Calculated properties

Ag6AsPS6 (R3), at 1.5 GPa / r2SCAN / mean electron mass: 0.47 electron masses
1T-TiTe2, under uniaxial strain of +0.5% in the [11-20] direction / rVV10 / density of states within about 0.2 eV of the Fermi level: 0.521 states/eV per atom / mean Fermi velocity: 3.702 10⁵ m/s / energy relative to the unstrained cell: 0.143 meV/atom / uniaxial stress, positive in tension: 0.315 GPa
BaCu2O2 (I41/amd) / GW (G0W0@r2SCAN) / theoretical band gap: 2.02 eV
Sr2Pd3O5 (Cmmm, orthorhombic), under 15 GPa / optB88-vdW (remark: doubtful) / density of states within about 0.2 eV of the Fermi level: 0.603 states/eV per atom
MgCo2AsP (I4mm, tetragonal) / PBEsol+DMFT / largest lasting moment of a d shell in the paramagnet: 0.218 μB / largest instantaneous moment of a d shell: 1.354 μB / mass enhancement of the quasiparticles: 1.379
Mn5B6 (Cmmm, orthorhombic), FM state / r2SCAN / density of states within about 0.4 eV of the Fermi level: 0.333 states/eV per atom / spin polarisation near the Fermi level: 12.99 % / largest spin moment on one atom: 2.513 μB
NbW2Al6 (C222, orthorhombic), under 6 GPa / LDA / density of states within about 0.2 eV of the Fermi level: 0.755 states/eV per atom
Ti2Pt3S3Se7 (P3m1, trigonal), under 3 GPa / GFN1-xTB (tight binding) / density of states within about 0.4 eV of the Fermi level: 0.952 states/eV per atom
MgGeP2 (I-42d) / LDA / volume: 21.5 Å³ per atom
Zn6SSe4Te (P3m1, trigonal) / MACE-MPA-0 (machine-learned potential) / energy of formation: -0.68 eV per atom
MnRuCoGa (R3m, rhombohedral) / SevenNet-l3i5 (machine-learned potential) / energy of formation: -0.28 eV per atom
Sc3In3SnSe8 (R-3m, rhombohedral) / optB88-vdW / density of states within about 0.4 eV of the Fermi level: 0.211 states/eV per atom
CaLu2O4 (Fd-3m, cubic) / PBEsol / Poisson's ratio (Hill average): 0.328 / longitudinal speed of sound in a polycrystal: 5.186 km/s / transverse speed of sound in a polycrystal: 2.622 km/s / elastic Debye temperature: 356.2 K
Pd2Cu3In3 (P-62m, hexagonal) / MACE-MPA-0 (machine-learned potential) (remark: doubtful: it relaxed to a cell whose proportions differ from the given one's by over 8%) / lowest optical phonon at the zone centre (negative if imaginary): 49.19 cm⁻¹
Co2PtNi (Amm2, orthorhombic), -4.5% (100) biaxial strain / PBEsol (remark: doubtful: the average over energy may be far from the value at the Fermi level itself, and can even change the other way) / density of states within about 0.2 eV of the Fermi level: 0.974 states/eV per atom / spin polarisation near the Fermi level: -67.28 %
Cu2NiSn (P4/mmm) / PBEsol / volume: 13.3 Å³ per atom [measured: Cu2NiSn (Fm-3m): volume 13.26 Å³/atom (diffraction)]
TiZrSe2Te2 (C2/m, monoclinic), in the HfZrSe2Te2 lattice / rVV10 / density of states within about 0.2 eV of the Fermi level: 0.311 states/eV per atom
B3AlNP3 (Amm2, orthorhombic) / GFN1-xTB (tight binding) / lowest optical phonon at the zone centre (negative if imaginary): 169.8 cm⁻¹
Hf2SnS5Te (P3m1, trigonal), +1.5% (0001) biaxial strain / rev-vdW-DF2 / volume: 24.0 Å³ per atom
Cs2O (R-3m, rhombohedral) / r2SCAN+D3(BJ) / density: 4.696 g/cm³ / mean distance to the nearest neighbour: 2.845 Å / lattice constant a: 4.166 Å / lattice constant c: 39.78 Å / mean distance from the Cs site to its 3 nearest neighbours: 2.845 Å [measured: Cs2O (anti-CdCl2 type, R-3m): density 4.71 g/cm³ (powder, calculated from measured lattice constants, X-ray density)]
Ca2SnGeO6 (I4/m, tetragonal), in the Ca2TiGeO6 lattice / PBEsol / median energy of the optical transitions: 9.149 eV
Hf2WNi4Ge4 (Immm, orthorhombic) / SOGGA11 (remark: doubtful: it includes the strain energy of another functional's geometry) / energy of formation: -0.41 eV per atom
Hg4ZnSeTe4 (Cm) / PET-MAD-S 1.6 (machine-learned potential) / bulk modulus: 42 GPa
MnAg5 (Cmmm, orthorhombic) / PBEsol / longitudinal speed of sound in a polycrystal: 4.058 km/s / transverse speed of sound in a polycrystal: 1.911 km/s / elastic Debye temperature: 252.2 K